DFT results

compound  symmetry  theory  mean atomic volume [A^3/atom]  experimental value
trirutile zinc antimonate  -  PBE+D3  11.6  volume 11.19 Å³/atom (diffraction)
Fe2(SeO3)3  P63/m  AM05  14.8  volume 14.04 Å³/atom (293 K, diffraction)